First-principles data

1. InGaPSb (R3m): PET-OMat-S (machine-learned potential) cell volume per atom 28.4 Å^3/atom
2. monoclinic Sb4SeTe5 (C2/m), uniaxial [100] strain of -1.5%: LDA cell volume per atom 29.8 Å^3/atom
3. Al2PAs (Pmn21), +0.8% biaxial strain in the (001) plane: PET-OMAD-S (machine-learned potential) cell volume per atom 21.9 Å^3/atom
4. cubic AgInIr4O8 (F-43m): PBE density 10.16 g/cm³, average nearest-neighbor distance 2.103 angstrom, unit cell dimension a 9.011 angstrom, avg. NN distance at the Ag site (4 neighbors) 2.297 angstrom
5. trigonal MgCdS2 (P3m1), lattice parameters set to MgCdSe2 values: PBEsol computed electronic band gap 1.40 eV
6. IrCuAl3 (P3m1), -3.6% biaxial strain in the (10-10) plane: LAK N(E) within ~0.2 eV of EF 0.199 states/eV per atom
7. NbTe2, free-standing 2D crystal: PBE N(E) within ~0.2 eV of EF 0.755 states/eV per atom, average two-dimensional elastic modulus E2D 54.60 N/m
8. tetragonal La3Ti2N3O4 (I-4m2), uniaxial [110] strain of -1%: PBE average Poisson strain 0.288 %
9. MoSi2-type Au2Al (I4/mmm), -1% uniaxial strain along [001]: PET-OMat-S (machine-learned potential) (remark: without LO-TO splitting) maximum zone-center phonon frequency (no LO-TO splitting) 177 cm-1
10. rhombohedral In2GaAlSe6 (R3), uniaxial [11-20] strain of -1.5%: PBE unit cell dimension a 6.764 angstrom, unit-cell edge length c 18.41 angstrom, density 5.530 g/cm³, average nearest-neighbor distance 2.597 angstrom, min. In–1NN distance 2.686 angstrom, maximum first-shell In–neighbour separation r_max 2.954 angstrom
11. tetragonal Ti2CN (P4/mmm): r²SCAN cell volume per atom 9.8 Å^3/atom
12. Sc3In2N5 (R-3m), +0.75% biaxial strain in the (0001) plane: HSE06 computed direct band gap 3.158 eV
13. rhombohedral RbLiTa2O6 (R32): r²SCAN CBM effective mass 0.49 m0
14. cubic Co (Fm-3m): SevenNet-0 (machine-learned potential) isotropic shear modulus μ (Hill approximation) 56.41 GPa, VRH Young's modulus 146.7 GPa, c11 168.6 GPa, c12 99.56 GPa, c44 78.39 GPa, νH 0.300; vs lab value: Young's modulus 199.7 GPa (β (fcc), 298 K), C11 225 GPa (298 K), C12 160 GPa (298 K), C44 92 GPa (298 K), Poisson's ratio 0.337 (β (fcc), 298 K); Co (ε, hcp, P63/mmc): shear modulus 77.3 GPa
15. Ag2CuSn (Pmm2), +2% uniaxial strain along [010]: SevenNet-l3i5 (machine-learned potential) cell volume per atom 18.0 Å^3/atom
16. tetragonal LiFePO4 (I-4), without spin polarization: PBEsol+U E − EFM (reference started ferromagnetic) 3124 meV per Fe atom
17. rhombohedral In3GaH12 (R-3m): PBEsol+D3 formation energy 0.27 eV/atom
18. Ba2NdSbO6 (R-3): PBE maximum spin magnetic moment on a single atom 2.970 μ_B
19. GeTiCSn (Pmm2): PBE N(E) within ~0.2 eV of EF 0.640 states/eV per atom, average electron speed at the Fermi level 3.684 10⁵ m/s
20. trigonal GaAlP2 (P3m1), uniaxial [0001] strain of +1.6%: revPBE lowest optical-branch frequency at the BZ center (negative for an imaginary mode) 94.71 cm-1
21. hexagonal In2NP (P-6m2): rev-vdW-DF2 (remark: doubtful) N(E) within ~0.2 eV of EF 0.204 states/eV per atom
22. rhombohedral Sc2GaAlSe6 (R3): PBEsol computed electronic band gap 0.74 eV
23. trigonal Se (P3_221), biaxially strained by -1% in the (0001) plane: PBE+D3(BJ) (remark: doubtful: it relaxed to a cell whose proportions differ from the given one's by over 8%) cell volume per atom 24.1 Å^3/atom; vs lab value: unstrained Se (P3121): volume 27.26 Å³/atom (diffraction)
24. monoclinic Sb3B5As8 (Pm), lattice parameters set to Al3B5As8 values: PBE (remark: doubtful) N(E) within ~0.4 eV of EF 0.278 states/eV per atom
25. cubic K2ReCl6: HSE06@PBE (remark: not the ground state) computed electronic band gap 2.75 eV
26. monoclinic Mg2Zn3O5 (Cm), biaxially strained by -1% in the (001) plane: rigid-ion Morse (force field) total energy per atom referenced to zero strain 0.839 meV/atom, average in-plane normal stress (+ tensile, − compressive) -1.159 GPa
27. monoclinic Y2Sc3AlN6 (Cm): PBE hole effective mass (harmonic mean over directions) 0.508 m0
28. tetragonal LiSnH3 (P4mm): PBE (remark: doubtful: it relaxed to a cell whose proportions differ from the given one's by over 8%) formation energy 0.22 eV/atom
29. tetragonal Li3Ge2 (P4/mbm): PET-OMat-S (machine-learned potential) lowest optical-branch frequency at the BZ center (negative for an imaginary mode) 66.80 cm-1
30. InGa3Se4 (P3m1), +2.4% uniaxial strain along [11-20]: PBE+D3(BJ) total energy per atom referenced to zero strain 3.245 meV/atom, axial stress under uniaxial loading (tensile positive) 1.669 GPa
31. cubic K2PdAgF6 (Fm-3m): r²SCAN+SOC (remark: doubtful: it includes the strain energy of another functional's geometry) formation energy -2.09 eV/atom
32. cubic Al3InN4 (Pm-3m): LDA (remark: without LO-TO splitting) maximum zone-center phonon frequency (no LO-TO splitting) 753 cm-1